{"formula": "Pt3Si4", "sg": "No. 12", "xc": "MACE-MPA-0 (machine-learned potential)", "atomic volume [Å³ per atom]": 16.0}
{"formula": "Li2CaPbCl6", "sg": "No. 146", "xc": "r2SCAN meta-GGA", "atomic volume [Å³ per atom]": 23.9}
{"formula": "RbAlSe2O8", "sg": "No. 164", "case": "P = 4 GPa", "xc": "r2SCAN meta-GGA", "atomic volume [Å³ per atom]": 14.2}
{"formula": "NbWSe5", "sg": "No. 11", "case": "(100) biaxial strain, ε = +1.6%", "xc": "r2SCAN+rVV10", "atomic volume [Å³ per atom]": 22.4}
{"formula": "C8O4S2", "sg": "Pca21", "lab value": "volume 14.67 Å³/atom (diffraction)", "xc": "rVV10", "atomic volume [Å³ per atom]": 14.0}
{"formula": "Sn3Si", "sg": "Imm2", "xc": "r2SCAN meta-GGA", "atomic volume [Å³ per atom]": 31.0}
{"formula": "Ti3Cu", "sg": "Pm-3m", "lab value": "Ti3Cu (P4/mmm): volume 15.53 Å³/atom (diffraction)", "xc": "EAM (force field)", "atomic volume [Å³ per atom]": 16.4}
{"formula": "Li2CuSbS4", "sg": "No. 7", "case": "(001) biaxial strain, ε = -2%", "xc": "DFT (PBEsol)", "atomic volume [Å³ per atom]": 20.4}